First-principles data

AuCoP in P4/nmm, tetragonal | PET-OMat-S (machine-learned potential) | volume per atom 14 Å3/atom
YTaAs in I4/mmm, tetragonal, +1.5% isotropic strain within the (001) plane | HSEsol | volume per atom 20 Å3/atom
MnSn2 (manganese distannide) in I4/mcm, tetragonal | r²SCAN (remark: doubtful: the k-mesh, or the interpolation on it, may be too coarse) | volume per atom 21 Å3/atom; vs lab value: volume = 19.94 Å³/atom (157 K, diffraction)
ordered Sr0.5Ca0.5S2 in P2/c, monoclinic | HSEsol | volume per atom 24 Å3/atom
PdFeOTe in P4/nmm, tetragonal, pressurized to 1.5 GPa | MACE-MPA-0 (machine-learned potential) (remark: doubtful: this method may have relaxed the cell to another structure than the given one) | volume per atom 17 Å3/atom
FeSi2 in P4/mmm, -2% uniaxial strain along [001] | LDA | volume per atom 12 Å3/atom; vs lab value: unstrained FeSi2 (P4/mmm): volume = 12.47 Å³/atom (diffraction)
BaAgAl3 in I4mm, tetragonal | PET-OMAD-S (machine-learned potential) | volume per atom 23 Å3/atom
Pt7Al in Fm-3m, cubic | GFN1-xTB (tight binding) | volume per atom 16 Å3/atom
cubic calcium metasilicate perovskite in Pm-3m, cubic | r²SCAN | volume per atom 9 Å3/atom; vs lab value: CaSiO3 (P-1): volume = 12.18 Å³/atom (diffraction)
HfPdAgAl in F-43m, cubic | LDA | volume per atom 16 Å3/atom
Ir4PdAuZn6 in I4/mmm, +1% uniaxial strain along [001] | HSEsol | volume per atom 14 Å3/atom
LuAgO in P4/nmm, tetragonal | HSE06 | volume per atom 18 Å3/atom